In₂Al₅P₃As₄ (R3m, rhombohedral), at 3 gigapascals | EV93 | average electron effective mass: 0.37 m_0
RbY₂TlSe₄ (P6̄m2, hexagonal), (112̄0)-plane biaxial strain: +2%, cell clamped out of plane | DFT (PBEsol) | harmonic mean of the directional hole effective masses: 0.591 m_0 | E(ε) − E(0): 6.586 meV atom⁻¹ | ⟨σ_∥⟩ (tension positive): 1.804 GPa
In₄Ga₂AlP₇ (R3m, rhombohedral) | DFT (r2SCAN) | calculated E_g (direct): 1.139 eV
PbHg2SSe2 (Cmc21) | DFT (PBEsol) | mass density: 7.251 g/cm³ | average distance from each atom to its closest neighbor: 2.608 Å | length of lattice vector a: 12.85 Å | unit-cell parameter b: 8.178 Å | cell length c: 6.959 Å | average of the 4 shortest interatomic distances from the Pb site: 2.891 Å
IrNiFe₂Ag₃ (Cm, monoclinic) | hybrid DFT (HSE06) | magnetic moment: 1.20 μB per atom
Yb₄Bi₂O (I4/mmm, tetragonal) | hybrid DFT (HSE06) | mass density: 10.59 g/cm³ | average distance from each atom to its closest neighbor: 2.666 Å | length of lattice vector a: 4.667 Å | cell length c: 16.22 Å | average of the 9 shortest interatomic distances from the Bi site: 3.282 Å
HfV₂C₂ (R3̄m, rhombohedral) | MACE-MPA-0 (machine-learned potential) | incompressibility: 212 GPa
Cr3Si-type Nb₃Pt | optPBE-vdW | atomic volume: 17.6 Å³ per atom; vs lab value: volume = 17.13 Å³/atom (diffraction)
SiH₈ (I4̄m2, tetragonal), at 0.5 gigapascals | evGW@r²SCAN | calculated E_gap: 12.21 eV
AgGaGeSe₄ (I4̄, tetragonal) | vdW-DF-C09 | Debye characteristic temperature from elastic data: 218.4 K
β-copper gallium oxide | hybrid DFT (HSE06) | calculated E_g (direct): 1.280 eV | median photon energy hν for optical transitions: 6.897 eV; vs lab value: band gap = 1.47 eV (powder, diffuse reflectance absorption edge)
Ba₂ScBiO₆ (R3̄, rhombohedral) | DFT-LDA (remark: doubtful: it includes the strain energy of another functional's geometry) | E_f: -2.79 eV atom⁻¹
C₄N₅S₃ (P1̄, triclinic), uniaxially strained by -1% along [010] | r²SCAN+D3(BJ) | N(E) within ~0.4 eV of E_F: 0.184 states/eV per atom
NaCaSbCl6 (P312) | PET-OMat-S (machine-learned potential) | E_f: -1.77 eV atom⁻¹
VP₂S₆ (R3, rhombohedral) | rev-vdW-DF2 | E_f: -0.48 eV atom⁻¹
Cd₃ZnTe₄ (P4̄3m, cubic) | PBEsol+D3 | harmonic mean of the directional hole effective masses: 0.150 m_0
discandium carbide (P3̄m1, trigonal), biaxially strained by -0.75% in the (0001) plane | rVV10 | atomic volume: 17.8 Å³ per atom
UPb2 (Cmmm) | WC | calculated E_gap: 0.00 eV
K₂CdSnI₆ (R3, rhombohedral) | DFT-LDA | calculated E_g (direct): 1.560 eV
Hf₄Cu₃ (I4/mmm, tetragonal) | DFT (PBEsol) | atomic volume: 17.0 Å³ per atom
HfNi₄Zn₂Ge (P4/mmm, tetragonal) | DFT-LDA (remark: doubtful: it includes the strain energy of another functional's geometry) | E_f: -0.35 eV atom⁻¹
W₂S₃Se (R3m, rhombohedral), R3m ordering, 15% unlike pairs | PET-OMAD-S+D3(BJ) (machine-learned potential) | energy relative to the R3m ordering with 20% unlike pairs: 2.199 meV atom⁻¹
Hf₆Co₄Cu₅Au (Amm2, orthorhombic), at 8 gigapascals | r²SCAN+SOC | N(E) within ~0.4 eV of E_F: 0.661 states/eV per atom
low quartz (silicon dioxide) | DFT (PBEsol) | static k value: 4.6; vs lab value: static permittivity = 4.5 (quartz, approximate)